Calculations on CuO2Sc [P-421m, no. 113] with optB88-vdW yield a theoretical lowest direct bandgap of 0.858 eV. When CuO2Sc (3-layer polytype, R-3m) is measured, the optical gap is 3.88 eV (powder, UV-vis absorption spectra). With N12-SX, we obtain for GaAl3P3N [Amm2] a theoretical lowest direct bandgap of 0.457 eV. With evGW0@PBEsol, we obtain for Cs2K2Mg4P3Sb [I4mm, no. 107] a theoretical lowest direct bandgap of 2.024 eV. With LC-ωPBE, we obtain for elemental fluorine (F) [R-3m, no. 166] (P = 1 GPa) (remark: doubtful: the result may owe much to the strain of another method's geometry) a theoretical lowest direct bandgap of 11.92 eV. Calculations on Cu2MgS4Si [I-42m, no. 121] (in the unit cell of Cu2CdSiS4) with GGA-PBEsol yield a theoretical lowest direct bandgap of 1.548 eV. Experiment gives unstrained Cu2MgS4Si (orthorhombic, Pmn21) a band gap of 3.2 eV. With DD-PBE0, we obtain for BaBeSnO4 [Cm] a theoretical lowest direct bandgap of 5.655 eV. With r²SCANh, we obtain for GeLi2MgTe4 [I-4, no. 82] (+2% equibiaxial strain in (001), other strain components zero) a theoretical lowest direct bandgap of 2.162 eV. With GAM, we obtain for Cd2GeN4Si [I-4, no. 82] a theoretical lowest direct bandgap of 1.642 eV. With DD-RSH-CAM, we obtain for C2NaS2 [C2/m, no. 12] a theoretical lowest direct bandgap of 2.874 eV. Calculations on CaCdSe5Zn3 [Imm2, no. 44] with AM05 yield a theoretical lowest direct bandgap of 1.419 eV. With rVV10, we obtain for AlBr2I [P-1] (at 2 GPa) a theoretical lowest direct bandgap of 3.294 eV. Calculations on HfPtSi [F-43m, no. 216] with HSE yield a theoretical lowest direct bandgap of 2.838 eV.